Computed values

In experiments on unstrained ZnS (sphalerite, F-43m), the band gap is 3.54 eV (298 K). At the PBEsol level, zincblende zinc monosulfide (F$\bar{4}$3m, no. 216) (biaxially strained by -1% in the (001) plane) shows a calculated E$_g$ (direct) of 2.100 eV.
Experimentally, unstrained AlN (P63mc) has a band gap of 6.23 eV (300 K). According to HSE06@PBE, aluminium nitride (biaxially strained by +4.5% in the (0001) plane, cell otherwise fixed) has a calculated E$_g$ (direct) of 4.483 eV.
According to r²SCAN, ordered Si$_{0.5}$Ge$_{0.25}$Sn$_{0.25}$ (P$\bar{4}$m2, no. 115) (biaxially strained by +2% in the (001) plane) has a calculated E$_g$ (direct) of 0.281 eV.
According to r²SCAN, antifluorite dimagnesium plumbide has a calculated E$_g$ (direct) of 0.641 eV.
Measurements on unstrained CdS (sphalerite, F-43m) find a band gap of 2.42 eV (298 K). According to PBE, zincblende cadmium monosulfide (biaxially strained by +1.5% in the (110) plane) has a calculated E$_g$ (direct) of 1.056 eV.
When Rb2SnCl6 (Fm-3m) at ambient pressure is measured, the optical gap is 4.42 eV (powder, diffuse reflectance). According to PBEsol, vacancy-ordered double perovskite rubidium hexachlorostannate(IV) (P = 1.5 GPa) has a calculated E$_g$ (direct) of 2.270 eV.
When BaS3 (P-421m) is measured, the optical gap is 2.6 eV (give or take 0.1, at room temperature, from a Tauc plot of transmittance, on a polycrystalline film). According to mBJ, barium trisulfide (P$\bar{4}$2$_1$m, no. 113) (biaxially strained by -2% in the (110) plane) has a calculated E$_g$ (direct) of 2.183 eV.
Measurements on LaAlO3 (perovskite, R-3c) at ambient pressure find a band gap of 5.6 eV. According to PBEsol, rhombohedral perovskite lanthanum aluminium oxide (P = 3 GPa) has a calculated E$_g$ (direct) of 3.942 eV.
In the lab, unstrained ZnTe (cubic, F-43m) shows a band gap of 2.2 eV (298 K). At the HSE06 level, zinc telluride (biaxially strained by -1.5% in the (110) plane, cell otherwise fixed) shows a calculated E$_g$ (direct) of 2.388 eV.
Experimentally, BP (F-43m) has a smallest direct gap of 4.25 eV (film, photo- and electroreflectance). According to GW (G0W0 from PBE), zinc-blende BP (F-43m) (at 5 GPa) has a calculated E$_g$ (direct) of 4.381 eV.
Measurements on B (amorphous) find a smallest direct gap of 2.08 eV (298 K, onset of direct absorption, tentative assignment, 0.37 um film, optical absorption). According to mBJ, alpha-B (R-3m) (at 2.5 GPa) has a calculated E$_g$ (direct) of 1.910 eV.
In experiments on unstrained C (Fd-3m), the smallest direct gap is 7.3 eV (ultraviolet reflectance with Kramers-Kronig analysis). At the GW (G0W0 from PBE) level, carbon (Fd$\bar{3}$m, no. 227) (biaxially strained by -1.6% in the (001) plane) shows a calculated E$_g$ (direct) of 7.277 eV.
Experimentally, unstrained GaN (hexagonal, P63mc) has a band gap of 3.36 eV (300 K). At the SCAN level, gallium mononitride (biaxially strained by -3% in the (0001) plane) shows a calculated E$_g$ (direct) of 2.298 eV.
In experiments on FeAsS (P21/c), the band gap is 0.78 eV. At the rev-vdW-DF2 level, iron arsenide sulfide (P2$_1$/c, no. 14) shows a calculated E$_g$ (direct) of 0.876 eV.
Experimentally, BN (hexagonal (layered), P63/mmc) has a smallest direct gap of 6.42 eV (film, 300 K, photocurrent excitation spectroscopy). According to r²SCAN, w-boron nitride (biaxially strained by +2% in the (10$\bar{1}$0) plane, cell otherwise fixed) has a calculated E$_g$ (direct) of 8.659 eV.
At the LAK level, CaMg$_2$As$_2$ (P$\bar{3}$m1, no. 164) (P = 2 GPa) shows a calculated E$_g$ (direct) of 2.933 eV.
According to GW (G0W0 from LDA), alpha-magnesium dihydride (P4$_2$/mnm, no. 136) has a calculated E$_g$ (direct) of 6.470 eV.
According to PBE0, ordered Ge$_{0.75}$Si$_{0.25}$ (P$\bar{4}$m2, no. 115) (biaxially strained by +3% in the (001) plane, cell otherwise fixed) has a calculated E$_g$ (direct) of 1.347 eV.
According to LDA (VWN), half-Heusler ScNiSb has a calculated E$_g$ (direct) of 1.271 eV.
According to HSE03, ScInAlN$_3$ (P3m1, no. 156) has a calculated E$_g$ (direct) of 3.307 eV.
As measured, unstrained CdSe (zincblende, F-43m) has a band gap of 1.7 eV (300 K). At the GW (G0W0 from PBE) level, zincblende cadmium(II) selenide (biaxially strained by +2.4% in the (001) plane) shows a calculated E$_g$ (direct) of 1.111 eV.
At the HSE06 level, KLiSe (P4/nmm, no. 129) (biaxially strained by +1.5% in the (110) plane, cell otherwise fixed) shows a calculated E$_g$ (direct) of 3.540 eV.
In the lab, unstrained SiC (3C, F-43m) shows a smallest direct gap of 6.0 eV (298 K). According to PBEsol, 3C-carborundum (F$\bar{4}$3m, no. 216) (biaxially strained by -1.2% in the (001) plane) has a calculated E$_g$ (direct) of 4.454 eV.
According to PBE0, cubic distrontium silicide (Fm$\bar{3}$m, no. 225) has a calculated E$_g$ (direct) of 1.345 eV.